Calculated properties

| Compound | Symmetry | Case | Theory | Remark | Result | observed |
|---|---|---|---|---|---|---|
| Sr$_2$Ni$_4$SnSb$_3$ | P$\bar{4}$m2, #115 | neutral tin on the strontium site (Sn$_{\mathrm{Sr}}$), 30-atom supercell, referenced to the pure elements | DFT-PBEsol | - | formation energy 2.46 eV | - |
| (110) BaSr$_2$CrF$_8$ surface | P$\bar{1}$, #2 | thickness t = 3.5 Å | PBEsol+SOC | - | net magnetic moment 0.33 μB per atom | - |
| (010) CsPbAs surface | R3m, #160 | thickness t = 10.9 Å | DFT-PBEsol | - | surface energy 0.35 J/m² | - |
| WP2 | Cmc21 | (100) surface, 6.3 Å film | HISS | doubtful | theoretical band gap 0.22 eV | bulk WP2 (Cmc21): band gap 0 eV (a metal, no gap) |
| CaYLi2Pb2 | C2/m | - | hybrid DFT (HSE06) | - | volume 25.1 Å³ per atom | - |
| ScBiO3 | P21/c | (001) surface, 11.3 Å film | hybrid DFT (HSE06) | - | ionization potential 6.12 eV | - |
| (100) Ta$_3$Pd surface | Cmmm, #65 | thickness t = 5.2 Å | mBEEF | - | density of states within about 0.2 eV of the Fermi level 1.042 states/eV per atom | - |
| KGaPo2 | I4/mcm | (101) surface, 8.2 Å film | hybrid DFT (HSE06) | - | mean distance to the nearest neighbour 2.887 Å; distance between the film's outermost nuclei 6.946 Å; shortest distance between two atoms 2.555 Å | - |
| Ca$_2$Pd$_2$Ag | C2/m, #12 | copper-for-silver substitution (Cu$_{\mathrm{Ag}}$), substituted fraction x = 1/6 | DFT-PBEsol | doubtful: it relaxed to a cell whose proportions differ from the given one's by over 8% | density of states within about 0.4 eV of the Fermi level 0.357 states/eV per atom | - |
| TmPtP | P$\bar{6}$m2, #187 | neutral phosphorus on the platinum site (P$_{\mathrm{Pt}}$), 24-atom supercell, referenced to the pure elements | hybrid DFT (HSE06) | doubtful: it includes the strain energy of another functional's geometry | formation energy -5.37 eV | - |
| (100) AuCu$_2$In$_4$ surface | C2/m, #12 | thickness t = 7.1 Å | HISS | doubtful: it includes the strain energy of another functional's geometry | surface energy 0.85 J/m² | - |
| Ba$_3$SiO$_5$ (tribarium silicate) | I4/mcm, #140 | titanium-for-barium substitution (Ti$_{\mathrm{Ba}}$) (8-fold site), substituted fraction x = 1/12 | DFT (LDA) | doubtful: it includes the strain energy of another functional's geometry | substitution energy 2.72 eV | - |
| Ag3SI | R3 | N substituting for S, 1 in 7 | hybrid DFT (HSE06) | - | theoretical widest gap near the Fermi level 1.134 eV; theoretical gap between filled and empty levels 0.000 eV | undoped Ag3SI (β, Pm-3m): optical gap 1.11 eV (298 K, annealed, photoacoustic spectroscopy) |
| Ag$_2$CuSbS$_4$ | I$\bar{4}$2m, #121 | selenium-for-sulfur substitution (Se$_{\mathrm{S}}$), substituted fraction x = 1/16 | optPBE-vdW | doubtful: the average over energy may be far from the value at the Fermi level itself, and can even change the other way | density of states within about 0.4 eV of the Fermi level 0.225 states/eV per atom | - |
| (0001) CrRu$_3$ surface | P6$_3$/mmc, #194 | thickness t = 4.2 Å | LDA+SOC | - | work function 5.23 eV | - |
| Sn3Si3N8 | Cc | - | DFT (r2SCAN) | - | highest zone-centre vibration of the computed cell 995.7 cm⁻¹ | - |
| Hg$_2$ZnTe$_3$ | P3m1, #156 | - | r²SCAN+D3(BJ)-ATM | - | volume 32.6 Å³ per atom | - |
| AuSnSb | P3m1, #156 | - | DFT-PBEsol | - | density of states within about 0.4 eV of the Fermi level 0.519 states/eV per atom | - |
| Mg4VN4 | P-43m | - | PET-OMat-S (machine-learned potential) | - | formation energy -0.39 eV per atom | - |
| (001) YNiGe$_2$ surface | Cmcm, #63 | thickness t = 8.3 Å | HSE03 | - | theoretical band gap 0.00 eV | - |
| CaZrMn$_4$Si$_4$ | P4/mmm, #123 | - | DFT (LDA) | - | density of states within about 0.4 eV of the Fermi level 0.562 states/eV per atom; largest spin moment on one atom 2.120 μB | - |
| ZrFeCoIn | F$\bar{4}$3m, #216 | - | DFT (r2SCAN) | doubtful: the average over energy may be far from the value at the Fermi level itself, and can even change the other way | density of states within about 0.4 eV of the Fermi level 0.423 states/eV per atom | - |
| Mo2ReS5Te | #8 | 2D form, 2 layers | r²SCAN+D3(BJ) | - | cleavage energy 0.47 J/m² | - |
| Al$_5$N$_4$As | Cm, #8 | tin-for-aluminum substitution (Sn$_{\mathrm{Al}}$) (next to 4 N), substituted fraction x = 1/15 | SOGGA | - | substitution energy 3.90 eV | - |